Experimentally, unstrained TiSrO3 (perovskite, I4/mcm) has a band gap of 3.26 eV (single crystal, 3 K, optical absorption). tetragonal TiSrO3 in I4/mcm (+1.5% biaxial strain in the (110) plane, other dimensions held) was studied in HSE06, where its calculated band gap equals 3.26 eV.

Within vdW-DF-cx, TiMn4Al in F-43m (-4.5% biaxial strain in the (111) plane) is found to have a density of states within about 0.2 eV of the Fermi level of 1.138 states/eV per atom, an energy relative to the unstrained cell of 59.04 meV/atom and a mean in-plane stress, positive in tension of -18.40 GPa.

WMoPd4 in P4/mmm was studied in WC, where its density of states within about 0.2 eV of the Fermi level equals 0.762 states/eV per atom.

cubic AuRh3 in Pm-3m was studied in LDA (remark: without LO-TO splitting), where its highest zone-center phonon equals 219 cm-1.

Within PET-OMAD-S (machine-learned potential), monoclinic HgIn2Te2 in P21/m is found to have a volume of 29.6 Å³/atom.

Within HLE17, monoclinic ZrO2 in P21/c (+6.75% shear strain between [100] and [010]) (remark: doubtful) is found to have an electron effective mass of 2.36 m_e.

As measured, unstrained SiSe2 (bulk chain structure of edge-sharing tetrahedra, Ibam) has a highest zone-centre phonon of 515 cm⁻¹ (Raman). Within r2SCAN+D3(BJ), orthorhombic SiSe2 (+1.5% biaxial strain in the (001) plane) (remark: without LO-TO splitting) is found to have a highest zone-center phonon of 508 cm-1.

cubic LiSbF6 in Fm-3m was studied in SevenNet-l3i5 (machine-learned potential), where its shear modulus (Hill average) equals 14.73 GPa, its Young's modulus (Hill average) equals 37.93 GPa, its elastic constant C11 equals 50.32 GPa, its elastic constant C12 equals 19.51 GPa, its elastic constant C44 equals 14.29 GPa and its Poisson's ratio (Hill average) equals 0.288.